{"compound": "tetragonal rutile VO₂", "method": "DFT (LDA)", "mean density of states in a window of roughly ±0.4 eV centred on E_F [states/eV per atom]": 0.604, "spin polarization ratio near the Fermi energy [%]": 61.44, "highest spin moment of any atom [Bohr magnetons]": 0.961}
{"compound": "2H-WSe₂", "system": "+0.75% equibiaxial strain in (0001)", "method": "PET-OMat-S+D3(BJ) (machine-learned potential)", "lowest Γ-point phonon frequency excluding acoustic modes (imaginary reported as negative) [cm⁻¹]": 22.22}
{"compound": "ZnHg₃S₃Te", "space_group": "No. 160", "method": "DFT (PBEsol)", "heat of formation [eV/atom]": -0.28}
{"compound": "Al₆GaCuLa₂", "space_group": "No. 99", "method": "DFT (PBEsol)", "lowest Γ-point phonon frequency excluding acoustic modes (imaginary reported as negative) [cm⁻¹]": 75.21, "e-ph resistivity at 300 K (I ∥ ab) [uOhm cm]": 31.20, "phonon resistivity ρ_ph parallel to c at T = 300 K [uOhm cm]": 39.68, "electron-phonon mass enhancement parameter λ": 0.251, "electronic mean free path ℓ at 300 K [nm]": 8.961}
{"compound": "FeC₂N₂S₂", "space_group": "No. 12", "system": "-1.5% strain applied along the [100] axis", "method": "r2SCAN+rVV10+SOC", "remark": "not the ground state", "magnetization M [Bohr magnetons per atom]": 0.57}
{"compound": "Pt₂CsFr₃H₄", "space_group": "No. 38", "system": "+1.5% equibiaxial strain in (100)", "method": "hybrid DFT (HSE06)", "lowest Γ-point phonon frequency excluding acoustic modes (imaginary reported as negative) [cm⁻¹]": 16.64}
{"compound": "TaGdO₄", "space_group": "No. 13", "method": "hybrid DFT (HSE06)", "heat of formation [eV/atom]": -3.35}
{"compound": "LaBa₃", "space_group": "No. 25", "method": "DFT (PBEsol)", "mean density of states in a window of roughly ±0.2 eV centred on E_F [states/eV per atom]": 1.802, "Voigt–Reuss–Hill shear modulus [GPa]": 6.64, "E_VRH [GPa]": 16.78, "ħω_p (directional average) [eV]": 2.611, "product of resistivity and electron mean free path, averaged over directions [10⁻¹⁶ Ω m²]": 20.50, "VRH Poisson's ratio": 0.263}
{"compound": "AlIn3N4", "space_group": "P-43m", "method": "N12", "remark": "doubtful: the k-mesh, or the interpolation on it, may be too coarse", "static dielectric constant κ": 13.4}
{"compound": "PdO₂", "space_group": "No. 164", "method": "PET-MAD-S 1.6+D3(BJ) (machine-learned potential)", "atomic volume [Å^3/atom]": 11.1}
{"compound": "NaCaLaF6", "space_group": "P3", "system": "-3% biaxial strain in the (0001) plane", "method": "DD-RSH-CAM", "computed band gap [eV]": 13.64}
{"compound": "ZnRb₂GeS₄", "space_group": "No. 121", "method": "optB86b-vdW", "m_e* [m_e]": 0.66}
{"compound": "ZnCa₂H₃O₃F₃", "space_group": "No. 8", "method": "TASK", "remark": "doubtful", "harmonic average of the effective mass of holes over crystal directions [m_e]": 5.687}
{"compound": "Al₂CS", "space_group": "No. 122", "method": "DFT (r2SCAN)", "heat of formation [eV/atom]": -0.76}
{"compound": "α-FeSi₂", "system": "-2.4% equibiaxial strain in (001)", "method": "HISS", "computed band gap [eV]": 0.00, "measured": "unstrained FeSi2 (β, Cmce): band gap = 0.85 eV (direct, approximate)"}
{"compound": "Mg₃BN₃", "space_group": "No. 123", "method": "vdW-DF3-opt1", "atomic volume [Å^3/atom]": 10.7, "measured": "Mg3BN3 (P63/mmc): volume = 12.46 Å³/atom (diffraction)"}
{"compound": "wurtzite GaP", "method": "RPA@r2SCAN", "heat of formation [eV/atom]": -0.52, "measured": "GaP (F-43m): formation enthalpy = -100 kJ/mol (298 K, thermochemical tables)"}
{"compound": "Zr₂MgGe", "space_group": "No. 123", "method": "DFT (PBEsol)", "Debye temperature from elastic wave velocities [K]": 344.0}
{"compound": "delta-SnAu", "space_group": "No. 194", "method": "DFT (PBEsol)", "remark": "without LO-TO splitting", "highest optical phonon frequency at Γ [cm⁻¹]": 162}
{"compound": "cubic antiperovskite Sr₃NBi", "method": "PET-OMAD-S (machine-learned potential)", "bulk modulus B_0 [GPa]": 49}
{"compound": "ordered Hg₀.₇₅Zn₀.₂₅Te", "space_group": "No. 6", "system": "-1.2% strain applied along the [100] axis", "method": "PET-MAD-S 1.6+D3(BJ) (machine-learned potential)", "atomic volume [Å^3/atom]": 32.8}
{"compound": "CdLaZnIn2", "space_group": "I-4m2", "method": "DFT (PBEsol)", "remark": "without LO-TO splitting", "highest optical phonon frequency at Γ [cm⁻¹]": 189}
{"compound": "Mg2Cd2ZnSe5", "space_group": "Imm2", "method": "PET-MAD-S 1.6 (machine-learned potential)", "bulk modulus B_0 [GPa]": 50}
{"compound": "Ge", "space_group": "No. 11", "method": "DFT (PBEsol)", "remark": "without LO-TO splitting", "highest optical phonon frequency at Γ [cm⁻¹]": 306, "measured": "Ge (diamond cubic, Fd-3m): highest zone-centre phonon = 300.5 cm⁻¹ (300 K, micro-Raman spectroscopy)"}